| Compound | Space group | Case | Method | Result | measured |
|---|---|---|---|---|---|
| rock-salt MgS | Fm-3m | - | B3LYP | low-frequency dielectric constant 18.4 | static permittivity = 11 (rock salt) |
| zircon-type holmium orthovanadate | - | - | revPBE+D3 | cell parameter a 7.115 Å; cell parameter along the c axis 6.281 Å | a = 7.123, c = 6.289 Å (zircon, powder XRD) |
| terbium phosphate | I4_1/amd | - | r²SCANh | low-frequency dielectric constant 8.2 | static permittivity = 8.5 (ceramic, microwave frequency) |
| haydeeite (Cu3Mg(OH)6Cl2) | - | - | DFT (LDA) | cell volume per atom 10.0 Å³/atom | volume = 10.88 Å³/atom (293 K, diffraction) |
| β-NaFeO2-type zinc germanium nitride | - | - | PBE+D3 | cell volume per atom 11.5 Å³/atom | volume = 11.40 Å³/atom (diffraction) |
| Mg2Cu | Fddd | - | optB86b-vdW | cell volume per atom 17.9 Å³/atom | volume = 18.22 Å³/atom (diffraction) |
| Cs3Nb2AsSe11 | Cc | based on the r²SCAN-rVV10 crystal structure | CAM-B3LYP | calculated Eg^dir 4.71 eV | - |
| Zn3P2S8 | P-4n2 | on the r2SCAN structure | G0W0 from HSE06 | calculated Eg^dir 4.38 eV | band gap = 3.12 eV (optical) |
| rocksalt europium monoxide | - | - | vdW-DF2 | cell volume per atom 17.4 Å³/atom | volume = 17.01 Å³/atom (diffraction) |
| α-quartz-type gallium arsenate | - | - | r²SCAN+D4, Reuss's bound, as under hydrostatic pressure | bulk modulus B 38 GPa | - |
| monoclinic boron sulfide | - | - | BEEF-vdW | formation energy from the elements -0.45 eV atom⁻¹ | formation enthalpy = -252.3 kJ/mol (monoclinic, 298 K) |
| CsCeCdSe3 | Cmcm | - | DFT-r2SCAN | formation energy from the elements -1.63 eV atom⁻¹ | - |
| PdCrO2 | R-3m | - | DFT-r2SCAN | bulk modulus B 191 GPa | - |
| Li2EuGeS4 | I-42m | - | DFT-PBEsol | cell volume per atom 19.7 Å³/atom | - |
| Hf2Au | I4/mmm | - | revPBE | cell parameter a 3.266 Å; cell parameter along the c axis 11.814 Å | a = 3.231, c = 11.606 Å (C11b) |
| B2 PdIn | - | - | revTPSS | formation energy from the elements -0.57 eV atom⁻¹ | formation enthalpy = -122.8 kJ/mol (powder, 320 K, liquid-tin solution calorimetry) |